Computed values

Calculations on NbFe4Pd in F-43m with DFT (PBEsol) yield a bulk elastic modulus of 221 GPa.

Calculations on Ga3BN2P2 in P-4m2 with TASK (remark: doubtful) yield a direction-averaged hole mass m$_h$ (harmonic mean) of 0.313 m0.

Calculations on Pb$_3$BeN$_2$O in P4/mmm with BLYP yield a theoretical bandgap of 0.00 eV.

Calculations on RbKAuAs in Ama2 with MACE-MPA-0 (machine-learned potential) yield a cell volume per atom of 32.4 Å³/atom.

With PBEsol on HSE06 bands + spin-orbit coupling, we obtain for Al$_2$AsSb in P3m1 ((0001) biaxial strain, ε = -1%) an orientation-averaged electron mobility at 300 K of 3198 cm² V⁻¹ s⁻¹, an average electron mobility in the strained plane at 300 K of 3402 cm² V⁻¹ s⁻¹, an electron mobility perpendicular to the strained plane at 300 K of 2790 cm² V⁻¹ s⁻¹, an isotropically averaged hole mobility (T = 300 K) of 683.8 cm² V⁻¹ s⁻¹, a mean in-plane hole mobility at 300 K (plane of strain) of 941.5 cm² V⁻¹ s⁻¹ and a hole mobility μ$_⊥$ at 300 K (perpendicular to the strain plane) of 168.2 cm² V⁻¹ s⁻¹.

With HSE06 hybrid DFT, we obtain for β-PbO2 in P42/mnm a cell volume per atom of 13.9 Å³/atom. In experiments on it, the volume is 13.87 Å³/atom (diffraction).

With WC, we obtain for Ba$_2$CaLaSb$_2$ in P$\bar{4}$m2 (in the Ba$_2$CaScSb$_2$ lattice) (remark: doubtful: the average over energy may be far from the value at the Fermi level itself, and can even change the other way) a density of states N(E) averaged over approximately E$_F$ ± 0.2 eV of 1.585 states/eV per atom.

With HISS, we obtain for Li$_3$RhO$_4$ in Cmmm (remark: not the ground state) a cell volume per atom of 8.6 Å³/atom.